Simulation summary

| Formula | Space group | System | Functional | Remark | Result | experimental value |
|---|---|---|---|---|---|---|
| K2SrC2O6 | R-3m, no. 166 | - | LDA+U | - | cell volume per atom 14.0 Å3/atom | - |
| CuI2 | - | atomically thin sheet | vdW-DF-C09 | without LO-TO splitting | ω_max(Γ) 206 cm^-1 | - |
| NbMo3S4Se4 | P3m1, no. 156 | - | DFT (PBE) | - | computed VBM–CBM gap 0.00 eV | - |
| Ta4WTiC6 | C2/m, no. 12 | +2.4% biaxial strain in the (100) plane | revTPSS | - | DOS within ~0.4 eV of E_F 0.339 states/eV per atom | - |
| IrCuAl2 | P4/mmm, no. 123 | - | PET-OMat-S (machine-learned potential) | without LO-TO splitting | ω_max(Γ) 370 cm^-1 | - |
| Ba3Fe2TeO9 | P6_3mc, no. 186 | - | PBE+U | - | cell volume per atom 14.1 Å3/atom | - |
| InS | P-6m2, no. 187 | +3% biaxial strain in the (0001) plane, other dimensions held | PET-MAD-S 1.6+D3(BJ) (machine-learned potential) | - | frequency of the lowest Γ-point optical mode (negative values denote imaginary frequencies) 19.85 cm^-1 | - |
| Be3La2P4 | P-6m2, no. 187 | - | DFT (PBE) | - | cell volume per atom 22.2 Å3/atom | - |
| ZrTiSi2 | Pmn2_1, no. 31 | - | PW91 | doubtful: it includes the strain energy of another functional's geometry | formation energy -0.82 eV per atom | - |
| Cd2ZnSe3 | I-4m2 | +3% biaxial strain in the (001) plane | HSE06@PBE | - | computed minimum vertical band gap 1.437 eV | unstrained Cd2ZnSe3 (alloy, P63mc): band gap = 1.99 eV (295 K, photoluminescence) |
| Si3Ge2Sn | P3m1, no. 156 | +1% biaxial strain in the (0001) plane | GFN1-xTB (tight binding) | without LO-TO splitting | ω_max(Γ) 449 cm^-1 | - |
| Ba3Sn2 | P4_32_12, no. 96 | -1.5% uniaxial strain along [001], other dimensions held | PBE+D3(BJ) | doubtful: the k-points may have missed a band edge, or a crossing of bands | computed VBM–CBM gap 0.47 eV | - |